DFT results

* ordered InSe0.5S0.5 (Pmn21): GGA-PBE lattice constant a 4.081 Å, lattice constant c 10.87 Å, density 5.186 g/cm³, mean distance to the nearest neighbour 2.585 Å
* Mo2WNi (Cmm2), -1.6% uniaxial strain along [100]: GGA-PBEsol lattice constant a 3.167 Å, lattice constant b 4.250 Å, lattice constant c 8.434 Å, density 12.71 g/cm³, mean distance to the nearest neighbour 2.559 Å, shortest distance from Ni to its first shell of neighbours 2.527 Å
* Ni5Fe (P-3m1), at 6 GPa: GGA-PBE lattice constant a 2.472 Å, lattice constant c 12.14 Å, density 9.033 g/cm³, mean distance to the nearest neighbour 2.467 Å, shortest distance from Fe to its first shell of neighbours 2.472 Å, longest distance from Fe to its first shell of neighbours 2.483 Å
* Ni2In3 (P-3m1), +1% biaxial strain in the (11-20) plane: GGA-PBEsol lattice constant a 4.367 Å, lattice constant c 5.330 Å, density 8.797 g/cm³, mean distance to the nearest neighbour 2.623 Å, shortest distance from In to its first shell of neighbours 2.614 Å, longest distance from In to its first shell of neighbours 3.166 Å; vs experiment: unstrained Ni2In3 (P-3m1): a = 4.387, c = 5.295 Å (diffraction)
* PdNi3Ge4 (Pm), -0.8% uniaxial strain along [100]: GGA-PBE lattice constant a 5.462 Å, lattice constant b 3.530 Å, lattice constant c 5.993 Å, density 8.233 g/cm³, mean distance to the nearest neighbour 2.394 Å, shortest distance from Ni to its first shell of neighbours 2.330 Å
* MgGe2TiTe5 (P3m1): rev-vdW-DF2 lattice constant a 4.073 Å, lattice constant c 17.28 Å, density 5.720 g/cm³, mean distance to the nearest neighbour 2.811 Å, shortest distance from Ge to its first shell of neighbours 2.827 Å, longest distance from Ge to its first shell of neighbours 3.184 Å
* Re (P63/mmc): GGA-PBE lattice constant a 2.775 Å, lattice constant c 8.952 Å, density 20.71 g/cm³, mean distance to the nearest neighbour 2.752 Å, shortest distance from Re to its first shell of neighbours 2.752 Å, longest distance from Re to its first shell of neighbours 2.775 Å; vs experiment: Re (hexagonal close-packed, P63/mmc): density = 21.04 g/cm³
* ordered Ga0.25Al0.75N (P-43m), at 4 GPa: GGA-PBEsol lattice constant a 4.378 Å, density 4.089 g/cm³, mean distance to the nearest neighbour 1.890 Å
* Pu2C3-type Y2C3, -1% uniaxial strain along [111]: GGA-PBEsol lattice constant a 8.141 Å, density 5.266 g/cm³, mean distance to the nearest neighbour 1.795 Å, shortest distance from C to its first shell of neighbours 1.339 Å, longest distance from C to its first shell of neighbours 1.339 Å, mean transverse strain 0.395 %; vs experiment: Y2C3 (Pu2C3 type, I-43d): density = 5.09 g/cm³ (X-ray density; prepared at 70 kbar, 1300 C, X-ray diffraction); unstrained Y2C3 (body-centred cubic, I-43d): a = 8.227 Å
* TiWO4 (Cmmm): GGA-PBEsol lattice constant a 6.631 Å, lattice constant b 6.859 Å, lattice constant c 2.841 Å, density 7.601 g/cm³, mean distance to the nearest neighbour 1.971 Å, shortest distance from O to its first shell of neighbours 1.958 Å
* Ca4Cl5F3 (P-43m): r²SCAN lattice constant a 6.325 Å, density 2.590 g/cm³, mean distance to the nearest neighbour 2.714 Å
* ordered In0.5Ga0.5P (R-3m): GGA-PBE lattice constant a 3.783 Å, lattice constant c 18.55 Å, density 5.341 g/cm³, mean distance to the nearest neighbour 2.637 Å
* Al2GaBN4 (Pm): GGA-PBE lattice constant a 4.276 Å, lattice constant b 3.000 Å, lattice constant c 6.011 Å, density 4.103 g/cm³, mean distance to the nearest neighbour 1.753 Å
* Pd3Pt3GeSi2 (P-62m), +2.4% biaxial strain in the (0001) plane: r²SCAN lattice constant a 6.603 Å, lattice constant c 3.567 Å, density 12.74 g/cm³, mean distance to the nearest neighbour 2.473 Å, shortest distance from Pd to its first shell of neighbours 2.577 Å, longest distance from Pd to its first shell of neighbours 2.913 Å
* ReWNbS6, nanosheet: GGA-PBE lattice constant a 3.207 Å, lattice constant b 16.65 Å, mean distance to the nearest neighbour 2.412 Å, height between the outermost atoms 3.210 Å, shortest distance from Nb to its first shell of neighbours 2.458 Å, longest distance from Nb to its first shell of neighbours 2.463 Å
* BiSbSe3 (R3m): GGA-PBEsol lattice constant a 4.056 Å, lattice constant c 27.00 Å, density 7.350 g/cm³, mean distance to the nearest neighbour 2.849 Å
* AlB7P8 (P-6m2): PBE+D3(BJ) lattice constant a 6.597 Å, lattice constant c 6.816 Å, density 2.265 g/cm³, mean distance to the nearest neighbour 1.884 Å, shortest distance from Al to its first shell of neighbours 2.107 Å, longest distance from Al to its first shell of neighbours 2.107 Å
* ZrTa3Nb4N8 (P3m1), -1% biaxial strain in the (0001) plane: r²SCAN lattice constant a 2.954 Å, lattice constant c 22.51 Å, density 10.91 g/cm³, mean distance to the nearest neighbour 2.198 Å, shortest distance from Nb to its first shell of neighbours 2.167 Å, longest distance from Nb to its first shell of neighbours 2.222 Å
* Al4Mg3 (C2/m), +2% biaxial strain in the (001) plane: DFT-LDA lattice constant a 9.976 Å, lattice constant b 3.003 Å, lattice constant c 8.661 Å, density 2.322 g/cm³, mean distance to the nearest neighbour 2.889 Å, shortest distance from Al to its first shell of neighbours 2.852 Å
* Nb2TaCN2 (Immm): GGA-PBEsol lattice constant a 3.119 Å, lattice constant b 4.398 Å, lattice constant c 9.349 Å, density 10.54 g/cm³, mean distance to the nearest neighbour 2.179 Å, shortest distance from Ta to its first shell of neighbours 2.192 Å
* Mn2CoFe3 (P3m1): GGA-PBEsol lattice constant a 2.435 Å, lattice constant c 11.65 Å, density 9.340 g/cm³, mean distance to the nearest neighbour 2.373 Å
* InS (I4/mcm), +2.25% uniaxial strain along [110]: r²SCAN lattice constant a 7.928 Å, lattice constant c 6.596 Å, density 4.709 g/cm³, mean distance to the nearest neighbour 2.695 Å, shortest distance from S to its first shell of neighbours 2.492 Å, longest distance from S to its first shell of neighbours 2.497 Å; vs experiment: unstrained InS (orthorhombic, Pnnm): density = 5.2 g/cm³ (298 K)
* BAl3As4 (Amm2), +3% biaxial strain in the (100) plane: GGA-PBEsol lattice constant a 3.787 Å, lattice constant b 7.980 Å, lattice constant c 11.34 Å, density 3.793 g/cm³, mean distance to the nearest neighbour 2.312 Å, shortest distance from B to its first shell of neighbours 2.200 Å
* Ca5Fe2Ge2 (Pbam): GGA-PBE lattice constant a 7.281 Å, lattice constant b 14.61 Å, lattice constant c 4.184 Å
* Ga7P6As (R3m): GGA-PBE lattice constant a 3.916 Å, lattice constant c 67.14 Å, density 4.183 g/cm³, mean distance to the nearest neighbour 2.388 Å, shortest distance from P to its first shell of neighbours 2.379 Å, longest distance from P to its first shell of neighbours 2.393 Å
* FeYTeO6 (P-31c): PBE+U lattice constant a 5.209 Å, lattice constant c 9.794 Å
* rhombohedral LaAlO3 (R-3c): GGA-PBEsol lattice constant a 5.353 Å, lattice constant c 13.04 Å, density 6.583 g/cm³, mean distance to the nearest neighbour 2.016 Å, shortest distance from Al to its first shell of neighbours 1.899 Å, longest distance from Al to its first shell of neighbours 1.899 Å; vs experiment: a = 3.778 Å (perovskite, pseudocubic one-formula cell), density = 6.532 g/cm³ (perovskite, from unit-cell volume)
* Fe2SiO4 (Pnma): PBE+U lattice constant a 10.62 Å, lattice constant b 6.162 Å, lattice constant c 4.885 Å; vs experiment: a = 10.488, b = 6.098, c = 4.822 Å (neutron powder diffraction, on the paper's own axes)
* Mo2Ti2CN3 (P3m1), -1% uniaxial strain along [0001]: GGA-PBE lattice constant a 2.896 Å, lattice constant c 11.06 Å, density 7.061 g/cm³, mean distance to the nearest neighbour 2.155 Å, shortest distance from N to its first shell of neighbours 2.138 Å, longest distance from N to its first shell of neighbours 2.207 Å
* Ti2PbCaO6 (P4mm), +0.75% uniaxial strain along [110]: GGA-PBE lattice constant a 5.396 Å, lattice constant c 4.609 Å, density 5.433 g/cm³, mean distance to the nearest neighbour 1.977 Å, shortest distance from Pb to its first shell of neighbours 2.488 Å, longest distance from Pb to its first shell of neighbours 2.804 Å
* TaMo3S6Se2 (Imm2), +2% uniaxial strain along [100]: PBE+D3(BJ) lattice constant a 3.290 Å, lattice constant b 24.20 Å, lattice constant c 5.556 Å, density 6.151 g/cm³, mean distance to the nearest neighbour 2.428 Å, shortest distance from S to its first shell of neighbours 2.392 Å
* ordered Ge0.5Si0.5O2 (F-43m): GGA-PBE (remark: doubtful) lattice constant a 7.779 Å